Boltzmann transport at a constant relaxation time (r²SCAN's bands fitted to HSE06's, with spin-orbit coupling) predicts that Cs₂Li₂TiO₄ in P-1 has a doping-optimized n-type power factor at 600 K for a 10 fs scattering time of 8.3 μW/(cm K²), a maximum n-type power factor along the best axis at 600 K (τ = 10 fs) of 12.6 μW/(cm K²), a (S²σ)_max for hole doping (CRTA, τ = 10 fs, T = 600 K) of 11.2 μW/(cm K²), a best-axis power factor S²σ at optimal hole doping at 600 K for a relaxation time of 10 fs of 19.0 μW/(cm K²), a conductivity effective mass m*c at 600 K for an electron concentration of 10²¹ cm⁻³ of 1.38 m0 and a thermoelectric power for 10²¹ electrons/cm³ at 600 K assuming a constant relaxation time of -41.5 μV K⁻¹. linear response in r²SCAN gives epsilon-Hf₃N₂ an electron-phonon coupling constant λ of 0.32. Boltzmann equation in r²SCAN+rVV10, with O's mass set to 79 predicts that Y3GaO6 in Cmc21 (temperature: 300, mass of: O, mass: 79.0) has a wave-like tunneling fraction of the lattice thermal conductivity at 300 K from the Boltzmann transport equation in r2SCAN with the mass of one element altered of 10.53 %, a r2SCAN BTE 4ph share of heat-carrying phonon scattering at T = 300 K with mass substitution on one element of 5.4 %, a κ-weighted median phonon MFP at 300 K with mass substitution on one element (Boltzmann transport, r2SCAN meta-GGA) of 27.5 nm, an a-axis lattice thermal conductivity κ_lat at 300 K with mass substitution on one element (r2SCAN, phonon BTE) of 3.96 W/m·K, a phonon thermal conductivity along the b axis at T = 300 K from r²SCAN Boltzmann transport calculations with the mass of one atomic species modified of 3.32 W/m·K and a lattice thermal conductivity along the c axis at 300 K (BTE, r2SCAN, one element's mass modified) of 4.82 W/m·K. HSE06 predicts that Mg₆SeS₅ in C2/m (temperature: 300) has a largest eigenvalue of the κl tensor at 300 K (HSE06 + BTE) of 6.34 W/m·K, a HSE06-BTE average κ_lat at 300 K with no isotope scattering of 5.91 W/m·K, a 4ph share of the total scattering rate of heat-carrying phonons at 300 K (HSE06 phonon BTE) of 10.4 %, a HSE06 BTE mean free path Λ50 at 50% thermal conductivity accumulation at 300 K of 38.2 nm, a lattice thermal conductivity κa at 300 K (Boltzmann transport, HSE06 hybrid functional) of 6.02 W/m·K and a lattice thermal conductivity κb at 300 K from HSE06 BTE calculations of 5.66 W/m·K. r²SCAN predicts that the (001) ScMg₃Pt₄ surface in Pmma has a surface energy σ of 1.28 J/m^2. r²SCAN gives La3Pd7Ge4 in C2/m an a* − b* of -3.7. phonons alone in r²SCAN, at 300 K gives Na₅Ca₂ in I4/mmm (remark: relaxed again to a c axis 7% shorter than its try's) a r2SCAN electron mean free path at 300 K, including any spin-orbit correction of 31.6 nm and a ρph(300 K) from r2SCAN with any SOC correction of 5.31 μΩ·cm. r²SCAN+rVV10 gives Gd₃FeO₆ in Cmc2₁ a formation energy per atom of -3.31 eV atom⁻¹. r²SCAN+rVV10, from the optical spectrum gives Ac₃SnSe₂ in C2/c a conduction-electron plasma energy of 3.19 eV. Measurements on KBi2 (Fd-3m) find a band gap of 0 eV (a metal, no gap). r²SCAN+rVV10 gives C15 KBi₂ a calculated E_gap of 0.00 eV. r²SCAN gives ZnCr2O4 in Fd-3m a shear elastic modulus of 76 GPa and an E-modulus of 203 GPa. r²SCAN gives AgHg2AlTe4 in I-42m an atomic volume of 33.0 A^3/atom. Meep, on r²SCAN gives In₄As₃Te in I-42m a wire-grid extinction ratio (ER) at λ = 193 nm of 14.5 dB and a 193 nm transmittance as a wire-grid polarizer of 29 %. r²SCAN gives Ba3BiN in P63/mmc a r2SCAN Boltzmann-transport lattice thermal conductivity κl along the best-conducting direction at 300 K of 2.39 W/m·K. r²SCAN predicts that Y₂In₂S in R-3m has a spectral width of the hyperbolic region of 0.00 eV, a C* (CIE L*C*h) of 9, a perceptual lightness L* of 78, a CIELAB a* of 0.00, a CIELAB b* of 9 and a minimum plasma frequency over polarization directions of 3.34 eV. r²SCAN gives YHf3N4 in P63/mmc an rms group velocity of electrons at the Fermi energy of 6.84 10⁵ m/s, a plasma frequency ωp along a of 4.67 eV, a b-axis plasma frequency of 4.67 eV and an ωp,c of 6.37 eV.